Computed values

We ran PBEsol on β-MnO2 (P42/mnm) (remark: not the ground state) and found that its largest atomic spin magnetic moment is 2.667 μ_B. In experiments on it, the ordered moment is 2.34 μB (for Mn).

When $\mathrm{C_{N}}$ (site 2 of 4) in AlSc$_{2}$N$_{3}$ (P2/m) (C doping level: 8.33%) is calculated with PBE, the calculated energy gap between occupied and unoccupied states is 0.000 eV.